Computed values

We ran r2SCAN+SOC on L12 FePd3 (at 2.5 GPa) and found that its total magnetic moment per atom is 1.1 Bohr magnetons per atom. Experimentally, FePd3 (Pm-3m) at ambient pressure has a saturation moment per atom of 1.147 μB (experimental moment per unit cell).
When BiI6Rh (C2, no. 5) (ε_[100] = -1.5%, uniaxial) is calculated with rVV10 (remark: without LO-TO splitting), the maximum zone-center phonon frequency (no LO-TO splitting) is 188 1/cm.
When BaSrPF (P4/nmm) is calculated with PET-MAD-S 1.6 (machine-learned potential), the Voigt–Reuss–Hill shear modulus is 8.43 GPa, the Young's modulus E in the Hill approximation is 23.47 GPa, the single-crystal elastic constant C11 is 67.71 GPa, the single-crystal elastic constant C12 is 9.13 GPa, the single-crystal elastic constant C13 is 33.53 GPa and the single-crystal elastic constant C33 is 40.50 GPa.
We ran PBEsol on MnAl (Pm-3m) (-1% biaxial strain in the (111) plane) and found that its calculated VBM–CBM gap is 0.0 eV.
When ordered Cs0.5K1.5AgAs (Pm, no. 6) is calculated with PBEsol, the formation enthalpy is -0.4 eV per atom.
We ran HSE06 on ordered Ba2SeBr0.5Cl1.5 (Cm, no. 8) and found that its calculated Eg (direct) is 4.229 eV.
When antimonselite (Sb2Se3) (ε_[001] = -2%, uniaxial) is calculated with MACE-MPA-0+D3(BJ) (machine-learned potential), the lowest optical-branch frequency at the BZ center (negative for an imaginary mode) is 15.93 1/cm.
When Ba2Rh2Si3Ge3 (C2) is calculated with r2SCAN, the formation enthalpy is -0.6 eV per atom.